{"compound": "Ba-Ni-Hg compound Ba₂NiHg", "space_group": "R3m, no. 160", "system": "in the Ba₂NiZn lattice", "method": "vdW-DF3-opt2", "N(E) within ~0.2 eV of E_F [states/eV per atom]": 0.853, "average Fermi velocity [10⁵ m/s]": 2.891}
{"compound": "GaAl₂PN₂", "space_group": "P3m1, no. 156", "method": "hybrid DFT (HSE06)", "calculated band gap [eV]": 0.0}
{"compound": "ordered Hf₀.₅Ti₀.₅Se₂", "space_group": "Pmn2₁, no. 31", "method": "DFT (r2SCAN)", "remark": "doubtful", "electron effective mass [m_0]": 0.88}
{"compound": "RhAsSe", "space_group": "P2₁3, no. 198", "system": "P = 20 GPa", "method": "DFT-PBEsol", "remark": "without LO-TO splitting", "highest phonon wavenumber at q = 0 (without LO–TO splitting) [1/cm]": 330}
{"compound": "Nb2B3", "space_group": "Imm2", "method": "AM05", "atomic volume [A^3/atom]": 10}
{"compound": "Zr-Pd-Ga compound ZrPdGa", "space_group": "P6̄m2, no. 187", "system": "in the NbPdGa lattice", "method": "r2SCAN+SOC", "remark": "doubtful", "N(E) within ~0.2 eV of E_F [states/eV per atom]": 0.483}
{"compound": "platinum cobalt nickel silicide (PtCoNi₂Si₂)", "space_group": "P4mm, no. 99", "method": "hybrid DFT (HSE06)", "remark": "doubtful: a missing or small moment may come from starting with too little spin, or none", "atomic volume [A^3/atom]": 12}
{"compound": "sodium copper rhodium chloride (Na₂CuRhCl₆)", "space_group": "R3, no. 146", "method": "hybrid DFT (HSE06)", "lowest Γ-point phonon frequency excluding acoustic modes (imaginary reported as negative) [1/cm]": 63.43}
{"compound": "Mo-Al compound MoAl₅", "space_group": "P6₃22, no. 182", "method": "LDA (VWN)", "calculated band gap [eV]": 0.0}
{"compound": "Rh-Ir compound RhIr₇", "space_group": "Fm3̄m, no. 225", "method": "hybrid DFT (HSE06)", "calculated band gap [eV]": 0.0}
{"compound": "Pt-Cu compound Pt₄Cu", "space_group": "I4/m, no. 87", "method": "optB86b-vdW", "atomic volume [A^3/atom]": 15}
{"compound": "Nb-Ru-Ni-Al compound NbRuNiAl", "space_group": "I4̄m2, no. 119", "method": "SevenNet-l3i5 (machine-learned potential)", "lowest Γ-point phonon frequency excluding acoustic modes (imaginary reported as negative) [1/cm]": 132.0}
{"compound": "Mg-Rh-Pd-Au compound Mg₄RhPd₂Au", "space_group": "R3̄m, no. 166", "method": "r2SCAN+SOC", "atomic volume [A^3/atom]": 16}
{"compound": "Rb₂Mg₂AsBi", "space_group": "P4mm, no. 99", "method": "DFT (LDA)", "electron effective mass [m_0]": 0.09}
{"compound": "zirconium titanium telluride (Zr₂TiTe₆)", "space_group": "P3̄m1, no. 164", "method": "r2SCAN+D3(BJ)", "formation enthalpy [eV/atom]": -1.0}
{"compound": "post-perovskite MgGeO₃", "space_group": "Cmcm, no. 63", "method": "PET-OMAD-S (machine-learned potential)", "atomic volume [A^3/atom]": 9, "experimental value": "MgGeO3 (C2/c): volume = 10.88 Å³/atom (293 K, diffraction)"}
{"compound": "K₂CdSiSe₄", "space_group": "I4̄2m, no. 121", "method": "DFT-PBEsol", "remark": "doubtful: the cell is unstable against strain in DFT", "stiffness matrix element C11 [GPa]": 32.30, "stiffness matrix element C12 [GPa]": 28.45, "stiffness matrix element C13 [GPa]": 20.62, "stiffness matrix element C33 [GPa]": 63.60, "stiffness matrix element C44 [GPa]": -17.94}
{"compound": "sodium ruthenium fluoride (NaRuF₆)", "space_group": "R3̄, no. 148", "method": "r2SCAN+SOC", "remark": "doubtful", "hole effective mass m_h* harmonically averaged over directions [m_0]": 5.478}
{"compound": "Ti4Ni4In2BiSb", "space_group": "I-4", "method": "PET-OMat-S (machine-learned potential)", "Voigt–Reuss–Hill shear modulus [GPa]": 59.03, "modulus of elasticity (Hill average) [GPa]": 151.0, "highest zone-center phonon frequency of the computed cell [1/cm]": 253.2, "mixing energy relative to Ti₂Ni₂InSb and Ti₂Ni₂InBi in the I4̄2d structure [meV per atom]": 0.872, "Poisson's ratio (Hill)": 0.279, "speed of sound (longitudinal, polycrystalline) [km s⁻¹]": 5.016}
{"compound": "ordered Al₀.₅In₀.₅O", "space_group": "I4mm, no. 107", "method": "GW (G₀W₀@PBEsol)", "calculated band gap [eV]": 3.7}
{"compound": "AgIn₃As₂Se₂", "space_group": "P4̄m2, no. 115", "method": "DFT (r2SCAN)", "formation enthalpy [eV/atom]": -0.5}
{"compound": "LaPbSbO₆", "space_group": "P312, no. 149", "method": "SOGGA11", "calculated minimum vertical band gap [eV]": 3.166}
{"compound": "Cd2OS", "space_group": "P3m1", "method": "r2SCANh", "calculated minimum vertical band gap [eV]": 0.502}
{"compound": "gold bismuth telluride (AuBiTe₂)", "space_group": "R3̄m, no. 166", "method": "GAM", "remark": "without LO-TO splitting", "highest phonon wavenumber at q = 0 (without LO–TO splitting) [1/cm]": 100}
{"compound": "Fe3Co4Ge", "space_group": "P4/mmm", "system": "at 4 GPa", "method": "DFT (r2SCAN)", "remark": "without LO-TO splitting", "highest phonon wavenumber at q = 0 (without LO–TO splitting) [1/cm]": 315}
{"compound": "W-Ir-Al compound WIr₄Al₅", "space_group": "P4/mmm, no. 123", "method": "DFT-PBEsol", "atomic volume [A^3/atom]": 14}
{"compound": "Sr3InO", "space_group": "Pm-3m", "method": "BEEF-vdW", "formation enthalpy [eV/atom]": -1.3}
{"compound": "CaPtCuSi2", "space_group": "I-4m2", "method": "PET-OMat-S (machine-learned potential)", "remark": "without LO-TO splitting", "highest phonon wavenumber at q = 0 (without LO–TO splitting) [1/cm]": 392}
{"compound": "AlB₄N₃P₂", "space_group": "Imm2, no. 44", "method": "DFT-PBEsol", "remark": "without LO-TO splitting", "highest phonon wavenumber at q = 0 (without LO–TO splitting) [1/cm]": 965}
{"compound": "CaLuTeSe", "space_group": "R3m, no. 160", "method": "DFT (r2SCAN)", "theoretical density [g cm⁻³]": 6.610, "mean distance to the closest neighbouring atom [Å]": 2.913, "unit-cell parameter a [Å]": 4.181, "lattice constant c [Å]": 20.99, "⟨d_NN⟩ (Lu site, 6-fold coordination) [Å]": 2.936}
{"compound": "CsRbLiAlH₆", "space_group": "P3m1, no. 156", "method": "hybrid DFT (HSE06)", "calculated band gap [eV]": 3.6}
{"compound": "Cu₃AsSe₄", "space_group": "P4̄3m, no. 215", "system": "P = 1.5 GPa", "method": "DFT-PBEsol", "atomic volume [A^3/atom]": 21}